Calculated properties

(210) CdLiCsP2O7 surface [Pmc2_1], terminated by half a plane of O, with half a plane of Cs2Li4O4, half a plane of O and O beneath, from the bulk band edges by DFT-HSE06 -> ionization potential 7.73 eV
Ba5Bi2O9(O2) [C2], (001) surface, ending in half a plane of O over Ba, O and O, from the bulk band edges by DFT-r2SCAN -> ionization potential 3.22 eV
Sr4RhO6 [R-3c], (02-21) surface, ending in O over O, Sr2O (out of Sr2O2) and O, from the bulk band edges by DFT-r2SCAN -> ionization potential 3.88 eV
(10-1) Sn5Se4 surface [P2_1/c], Se-terminated, with Sn and Sn beneath, from the bulk band edges by DFT-HSE06 -> ionization potential 5.23 eV
(31-2) ordered GeTe0.2Se0.8 surface [C2/m], Ge5TeSe4-terminated, with Ge5TeSe4 beneath, from the bulk band edges by DFT-r2SCAN -> ionization potential 3.90 eV
(001) double perovskite ScSr2SbO6 surface [P2_1/c], terminated by 2 O, with ScSb beneath, from the bulk band edges by DFT-r2SCAN -> ionization potential 6.11 eV
(011) Sn2CaO4 surface [Imma], terminated by half a plane of Ca, with Sn beneath, from the bulk band edges by DFT-HSE06 -> ionization potential 3.62 eV
(110) ZnAg2SiO4 surface [I-4], terminated by half a plane of AgZn, with O beneath, from the bulk band edges by DFT-r2SCAN -> ionization potential 5.84 eV
SrTiO3 [Imma], (121) surface, ending in O over SrTiO, from the bulk band edges by DFT-r2SCAN -> ionization potential 6.42 eV [lab value: SrTiO3 (cubic perovskite, Pm-3m): ionisation energy 7.5 eV ((001) face, photoelectron spectroscopy)]
(10-10) CdSe surface [P6_3mc], CdSe-terminated, with Cd2Se2 beneath, from the bulk band edges by r2SCAN+rVV10 -> ionization potential 6.11 eV [lab value: CdSe (wurtzite, P63mc): ionisation energy 6.62 eV (photothreshold)]
(010) TiSc2O5 surface [Cmc2_1], O-terminated, with O and ScTi beneath, from the bulk band edges by DFT-r2SCAN -> ionization potential 7.85 eV
(210) ordered Cd0.125Zn0.875Se surface [F-43m], terminated by 2 Se (out of 3 Se), with 4 Zn beneath, from the bulk band edges by DFT-HSE06 -> ionization potential 6.81 eV
(110) GaZn2AgS4 surface [I-42m], S-terminated, with 2 Zn beneath, from the bulk band edges by DFT-r2SCAN -> ionization potential 6.32 eV
Ag6BiF12 [P-1], (001) surface, ending in F over Ag and F, from the bulk band edges by DFT-r2SCAN -> ionization potential 6.45 eV
(11-20) AlGeO3 surface [P-31m], terminated by 2 O, with O beneath, from the bulk band edges by DFT-HSE06 -> ionization potential 9.16 eV
K6MnS4 [P63mc], (10-10) surface, ending in K over 2 K, from the bulk band edges by r2SCAN+rVV10 -> ionization potential 2.48 eV
(010) AuLiS surface [Fddd], S-terminated, with half a plane of Li and 2 Au beneath, from the bulk band edges by DFT-HSE06 -> ionization potential 6.03 eV
Ag2BeSnS4 [I-4], (100) surface, ending in S over S, from the bulk band edges by DFT-HSE06 -> ionization potential 7.27 eV
(100) NH4AgMoS4 surface [I-4], S-terminated, with S and H beneath, from the bulk band edges by DFT-HSE06 -> ionization potential 6.45 eV
HfTi2Pd4Sb4 [I-42m], (110) surface, ending in HfPd2Sb2 over Pd, from the bulk band edges by DFT-r2SCAN -> ionization potential 4.72 eV
LaNb3O9 [C2/m], (110) surface, ending in 2 O (out of NbO2) over O, Nb (out of NbO2), LaO, NbO2, O, NbO2, LaO, NbO2, O, NbO2 and O, from the bulk band edges by DFT-r2SCAN -> ionization potential 6.95 eV
Ho2Cu(SO4)2(TeO3)2 [P-1], (001) surface, ending in Ho over O, from the bulk band edges by DFT-r2SCAN (remark: 4f levels left out) -> ionization potential 6.69 eV
(100) orthorhombic CoSmO3 surface, terminated by 2 O, with Sm beneath, from the bulk band edges by DFT-HSE06 (remark: 4f levels left out) -> ionization potential 7.39 eV
(101) YBiAs2O8 surface [I-4m2], Y-terminated, with 2 O beneath, from the bulk band edges by DFT-r2SCAN -> ionization potential 5.52 eV
YP5 [P21/m], (10-2) surface, ending in half a plane of P over YP2, from the bulk band edges by DFT-r2SCAN -> ionization potential 5.71 eV
(110) ZnBeSi2As4 surface [I-4], ZnSiAs2-terminated, with BeSiAs2 beneath, from the bulk band edges by DFT-HSE06 -> ionization potential 5.46 eV
(110) Ca3N2 surface [Ia-3], N-terminated, with 3 Ca beneath, from the bulk band edges by DFT-r2SCAN -> ionization potential 3.16 eV
(041) Al2Sr5As6 surface [Pbam], Al-terminated, with As beneath, from the bulk band edges by DFT-HSE06 -> ionization potential 3.77 eV
(001) SrSi2O5 surface [Cmce], Sr-terminated, with 2 O beneath, from the bulk band edges by DFT-r2SCAN -> ionization potential 5.05 eV
(001) ordered Hf0.5Ti0.5O2 surface [I4_1/a], terminated by 2 O, with HfTi beneath, from the bulk band edges by DFT-HSE06 -> ionization potential 8.68 eV
(110) TaRhSr4O8 surface [Cmmm], terminated by half a plane of Rh, with Sr beneath, from the bulk band edges by DFT-r2SCAN -> ionization potential 3.72 eV
(010) BeCdS2 surface [Pmc2_1], Cd-terminated, with S beneath, from the bulk band edges by DFT-HSE06 -> ionization potential 6.30 eV